formula	symmetry	theory	energy of formation [eV per atom]	experiment
Th2Se5	Pbcn	PBEsol	-1.58	-
iridarsenite (iridium diarsenide)	-	HSEsol	-0.69	-
PtPb	P6_3/mmc	vdW-DF-cx	-0.18	formation enthalpy -69.39 kJ/mol (high-temperature direct synthesis calorimetry)
RuGa2	Fddd	rVV10	-0.32	formation enthalpy -123 kJ/mol (give or take 0.017, by direct synthesis calorimetry)
rutile tin dioxide	-	RPBE	-1.43	formation enthalpy -580.7 kJ/mol (tetragonal, 298 K)
CeIr2	Fd-3m	optB88-vdW	-0.82	-
sodium bromate	P2_13	r2SCAN+D3	-0.65	formation enthalpy -0.6925 eV/atom (298.15 K, National Bureau of Standards evaluation of thermochemical measurements)
zinc oxide	-	r2SCAN+D3	-1.64	formation enthalpy -348 kJ/mol (zincite, 298 K)
CaFe2O4-type strontium indate	-	PBE0	-2.04	-
lithium metagermanate	Cmc2_1	B3LYP	-2.16	-
B2 YAg	-	PET-OMat (a learned potential that was trained on PBE), at its own relaxed structure and not DFT's	-0.35	formation enthalpy -53.6 kJ/mol
K3Ta2AsS11	Cc	PBE	-0.84	-
BaMn2Sb2	I4/mmm	HSEsol	-0.79	-
cobalt(II) fluoride	P4_2/mnm	B3LYP	-2.57	formation enthalpy -666 kJ/mol, or -2.3 eV/atom (tetragonal)
KSi2P3	C2/c	vdW-DF3-opt2	-0.38	-
ilmenite NiTiO3	R-3	r2SCAN+U	-2.48	formation enthalpy -1202.4 kJ/mol (298 K)